Simulation summary

cubic dicalcium germanide by DFT-PBE -> theoretical smallest direct gap 0.582 eV
t-zirconium oxide, +3% uniaxial strain along [110], other dimensions held by DFT-r2SCAN -> theoretical smallest direct gap 4.478 eV [experimental value: ZrO2 (tetragonal, P42/nmc): smallest direct gap 5.87 eV (film, nanostructure, 5 nm layers in Al2O3 nanolaminate, Al2O3 absorption subtracted, optical transmission and reflection)]
tetragonal B2S2Te (I4_1md), at 4.5 GPa by HSE06@PBE -> theoretical smallest direct gap 2.693 eV
Ge3Si5 (P3m1), -3% biaxial strain in the (0001) plane by DFT-HSE06 -> theoretical smallest direct gap 1.503 eV
InGaAl2N4 (P-42m) by DFT-PBE -> theoretical smallest direct gap 1.943 eV
hexagonal Zr3Si3N8 (P-6), +0.8% biaxial strain in the (0001) plane by HSE06@PBE -> theoretical smallest direct gap 3.345 eV
GeO2 (Pccn) by DFT-PBEsol -> theoretical smallest direct gap 2.980 eV [experimental value: GeO2 (rutile, P42/mnm): band gap 4.6 eV]
monoclinic Nb2ScLaO8 (C2) by DFT-PBE -> theoretical smallest direct gap 3.408 eV
monoclinic SbFeO2F2 (C2/c), +2% biaxial strain in the (100) plane by DFT-HSE06 -> theoretical smallest direct gap 2.315 eV, largest spin moment on one atom 4.284 μB
orthorhombic NaKS (Pnma) by HSE06@PBE -> theoretical smallest direct gap 3.681 eV
cubic LuAgK2Cl6 (Fm-3m), at 2 GPa by HSE06+D3(BJ)-ATM -> theoretical smallest direct gap 5.560 eV
alpha-quartz SiO2 (P3221) by LAK -> theoretical smallest direct gap 6.450 eV [experimental value: SiO2 (P42/mnm): optical gap 8.75 eV (single crystal, 290 K, optical absorption threshold)]
Ge4OS3 (Pm), -2.4% uniaxial strain along [010] by HSE06@PBE -> theoretical smallest direct gap 2.074 eV
Li2CdZnP2 (R3m), -3% uniaxial strain along [1-100] by PBE+D3 -> theoretical smallest direct gap 0.792 eV
HgZn3S4 (P3m1), -0.75% biaxial strain in the (0001) plane by HSE06@PBE -> theoretical smallest direct gap 1.737 eV
tetragonal ZrAl2PbO6 (P4/mmm) by HSE06@PBE -> theoretical smallest direct gap 4.077 eV
Sr2HfSnO6 (P4/mmm), at 6 GPa by DFT (LDA) -> theoretical smallest direct gap 4.326 eV
Y2Sc2InN5 (R3m), +1% biaxial strain in the (0001) plane by DFT-PBEsol -> theoretical smallest direct gap 1.205 eV
orthorhombic HgCdS2 (Pmn2_1) by DFT-PBE -> theoretical smallest direct gap 0.237 eV
LaYO3 (P3m1), -1% biaxial strain in the (10-10) plane by HSE06@PBE -> theoretical smallest direct gap 6.194 eV
orthorhombic NaCsCl2 (Cmcm) by DFT-HSE06 -> theoretical smallest direct gap 5.981 eV
tetragonal SiGeO4 (I4_1md) by HSE06@PBE -> theoretical smallest direct gap 5.014 eV
trigonal SnTiS4 (P3m1), on the lattice of ZrSnS4 by GW (G₀W₀@PBE) -> theoretical smallest direct gap 1.710 eV
Sr2BN2Br (R-3m) by r2SCANh -> theoretical smallest direct gap 4.079 eV